DFT results

Tm3Lu3AuBi2 (space group #189) by r2SCAN => formation enthalpy -0.7 eV atom⁻¹
BaTm2O4 (space group #63) by PBE (remark: 4f levels left out) => computed E_g^dir 3.03 eV
MnHfF6 (space group #148) by r2SCAN => incompressibility 9 GPa
AgCdF4 (space group #14) by r2SCAN => computed band gap E_g 1.0 eV
NaSbS2 (space group #227) by r2SCAN => formation enthalpy -0.7 eV atom⁻¹
BaOs2Ir4P2 (space group I4/mmm), no spin by r2SCAN => formation enthalpy -0.5 eV atom⁻¹
TlHg2AsBr2 (space group #122) by r2SCAN+rVV10 => net magnetization 0.0 μ_B/atom
GdRhF6 (space group #148) by r2SCAN => computed E_g^dir 2.59 eV
Eu2BeZnSi2 (space group #59) by the free ion's multiplets => effective magnetic moment of the free f ion at 300 K 7.9 μ_B
BiMnVO5 (space group #2) by PBEsol => computed E_g^dir 0.98 eV; vs expt.: band gap 1.8 eV (powder, diffuse reflectance)
LaSmAl (space group Pnma) by r2SCAN => average volume per atom 29 Å³/atom
RaNi2Sb2 (space group C2/m) by PBEsol+DMFT at 600 K with a fixed double counting => magnetic-ion character at the poorer band edge in DMFT, set to 0 if gapless or if a wide band determines the gap 0.0 %
Sc4Pt7Ga6 (space group #229) by PBE => net magnetization 0.0 μ_B/atom
PtAl2MoO6 (space group Cmmm) by r2SCAN => net magnetization 0.0 μ_B/atom
GeSi2P4 (space group #82) by r2SCAN => density ρ 3.06 g/cm3, decomposition energy ΔE_d (compound minus competing phases) 42 meV per atom, cohesive energy (E_coh) 3.92 eV atom⁻¹
NiGaSiH (space group #139) by r2SCAN => net magnetization 0.0 μ_B/atom